Formula & Symmetry & Case & Functional & Remark & Result & experiment \\
\hline
Heusler Co2VGa & - & structure from r2SCAN relaxation & RPA & from ferromagnetic hcp Co & formation energy -0.27 eV/atom & formation enthalpy -113.6 kJ/mol, or -0.2943 eV/atom (powder, 298 K, high-temperature direct synthesis calorimetry) \\
CsSbS2 & P2_1/c & - & HSE06 & - & volume per atom 34.4 Å³/atom & volume 32.64 Å³/atom (diffraction) \\
rhombohedral perovskite cesium germanium iodide & - & - & vdW-DF-cx & - & calculated smallest valence-to-conduction band separation at the same k-point 0.62 eV & band gap 1.63 eV \\
In4(P2S6)3 & P21/c & on the r2SCAN+rVV10 structure & G₀W₀@r²SCAN & - & calculated smallest valence-to-conduction band separation at the same k-point 2.96 eV & - \\
γ-Si3N4 & Fd-3m & - & rVV10 & - & formation energy -0.91 eV/atom & formation enthalpy -776 kJ/mol (powder, oxide melt drop solution calorimetry) \\
europium titanate (EuTiO3) & Pm-3m & - & vdW-DF2 & - & elastic modulus C33 297 GPa; elastic modulus C44 92.2 GPa; elastic modulus C66 92.2 GPa & C44 116.3 GPa (cubic perovskite, single crystal, 288 K, resonant ultrasound spectroscopy) \\
cesium hydroxide (CsOH) & Cmc2_1 & - & r2SCAN & - & volume per atom 18.5 Å³/atom & - \\
gadolinium orthoferrite (GdFeO3) & - & - & r2SCAN & - & lattice parameter a 5.617 Å; b-axis lattice constant 7.657 Å; lattice parameter c 5.332 Å & a = 5.578 Å (powder XRD, on the paper's own axes) \\
lanthanum oxytelluride (La2O2Te) & I4/mmm & - & HSE06+D3 & - & volume per atom 21.2 Å³/atom & volume 22.26 Å³/atom (diffraction) \\
hexagonal Pd2Ge & P-62m & - & PET-OMat (a learned potential that was trained on PBE), at its own relaxed structure and not DFT's & - & formation energy -0.53 eV/atom & - \\
boron sulfide-I & - & - & LDA & - & volume per atom 18.3 Å³/atom & volume 20.04 Å³/atom (diffraction) \\
YCu2 & Imma & - & revPBE+D3 & - & G_iso 26.2 GPa; polycrystalline Young's modulus E 72.1 GPa; effective isotropic Poisson ratio 0.375; elastic modulus C11 149 GPa; elastic modulus C12 67.0 GPa; elastic modulus C13 97.3 GPa & - \\
LiEuPSe4 & Ama2 & - & revPBE+D3 & - & volume per atom 23.6 Å³/atom & - \\
ErBiW2O9 & Pnma & - & r²SCAN+rVV10 & - & lattice parameter a 31.696 Å; b-axis lattice constant 5.602 Å; lattice parameter c 3.922 Å & a = 32.112, b = 5.64, c = 3.958 Å (293 K, diffraction, on the paper's own axes) \\
rhodochrosite (manganese carbonate) & R-3c & - & LDA & - & formation energy -1.56 eV/atom & formation enthalpy -895 kJ/mol (MgCO3 type, 298 K) \\
Al2W3O12 & Pbcn & - & BEEF-vdW & - & volume per atom 16.0 Å³/atom & - \\